Crystal & Symmetry & Case & Theory & Calculated minimum direct band gap [eV] & observed \\
\hline
2H-WSSe & - & two-dimensional structure, 3 layers thick & PBE+D3(BJ) & 0.567 & WSSe (alloy, P63/mmc): optical gap 1.77 eV (1 layer, micro-photoluminescence peak) \\
InSbTe$_{3}$ (0 1 0) surface & Cc & film thickness 16.3 Å & PBE & 0.808 & - \\